Simulation summary

MgSc2ZrO6 (R3)
functional: HISS
calculated band gap E_g: 7.01 eV

Pb5S2Se3 (I4/mmm)
functional: vdW-DF2
calculated band gap E_g: 0.66 eV

BiCl6Tl (P312, no. 149)
functional: rVV10
remark: without LO-TO splitting
highest Γ-point phonon frequency: 237 cm^-1

CdMg2Te4Zn (R3m, no. 160)
functional: PBEsol
lowest optical phonon frequency at Γ (imaginary shown as negative): 23.31 cm^-1

AuPZr2 (Amm2, no. 38)
functional: HSE06
volume: 18.7 Å3/atom

InAl3P3Sb (P3m1)
functional: HSE06
remark: doubtful
average electron effective mass: 0.21 m_e

D022 Al3Ta (I4/mmm, no. 139), ε_biax = +1% in the (001) plane
functional: BEEF-vdW
lowest optical phonon frequency at Γ (imaginary shown as negative): 156.3 cm^-1

Al4NiPt2Ru (Cmmm, no. 65)
functional: BLYP
calculated band gap E_g: 0.00 eV

KNaNb2O6 (Pm, no. 6), ε_biax = -2.25% in the (001) plane
functional: r2SCAN
remark: without LO-TO splitting
highest Γ-point phonon frequency: 887 cm^-1

Ag2BaGeSi (Fmm2, no. 42)
functional: r2SCAN
remark: doubtful: two programs disagree under PBEsol
lattice constant c: 10.59 Å

Ag2AuIn (Pmmm, no. 47)
functional: PBEsol
density of states N(E) averaged over approximately E_F ± 0.2 eV: 0.281 states/eV per atom
mean Fermi speed: 12.36 10⁵ m/s
VRH shear modulus G: 25.68 GPa
Young's modulus (Voigt–Reuss–Hill average): 71.73 GPa
single-crystal elastic constant C11: 137.3 GPa
single-crystal elastic constant C12: 120.5 GPa

MgSnO3 (P21/m), +3% biaxial strain in the (001) plane, other dimensions held
functional: optB88-vdW
strain-induced change in total energy: 14.11 meV/atom
mean in-plane stress σ_∥ (positive = tensile): 5.386 GPa

Cu3Au-type HfPt3
functional: r2SCAN
volume: 16.1 Å3/atom
lab value: HfPt3 (P63/mmc): volume = 15.83 Å³/atom (diffraction)

C3Ta2V3W (P3m1, no. 156)
functional: PBEsol
incompressibility: 260 GPa

Cu4W (C2/m, no. 12)
functional: r2SCAN
lattice constant c: 10.57 Å
density ρ: 11.44 g/cm³
⟨d_NN⟩: 2.532 Å
average distance d_avg from W to the 12 nearest atoms: 2.680 Å

Hf2S8SeTe (P-1, no. 2)
functional: rVV10
directionally averaged hole effective mass (harmonic mean): 0.290 m_e
VRH shear modulus G: 23.32 GPa
Young's modulus (Voigt–Reuss–Hill average): 57.82 GPa
max. Γ phonon freq. (computed cell): 316.7 cm^-1
ν (Hill average): 0.240

AlN2Y (C2/m, no. 12)
functional: LDA
E_f: -1.62 eV/atom

AlCsF4 (P4/mmm, no. 123)
functional: HSE06
calculated band gap E_g: 9.41 eV

OsSi4P4 (P1), -3% uniaxial strain along [010]
functional: r2SCAN
volume: 16.6 Å3/atom

Y2AgAl7 (P-4m2)
functional: r2SCAN
density of states N(E) averaged over approximately E_F ± 0.2 eV: 0.331 states/eV per atom

CaPtN (P42/mmc)
functional: PBEsol
E_f: -0.77 eV/atom

Cs2MgPbS4 (I-42m, no. 121)
functional: PBEsol+D3
calculated smallest direct gap: 1.366 eV

Ag2C3CuN3S3 (Cm, no. 8), +3.6% (001) biaxial strain, out-of-plane dimension fixed
functional: BEEF-vdW
calculated smallest direct gap: 2.287 eV

Mo5Ti (P-1, no. 2)
functional: r2SCAN
calculated band gap E_g: 0.00 eV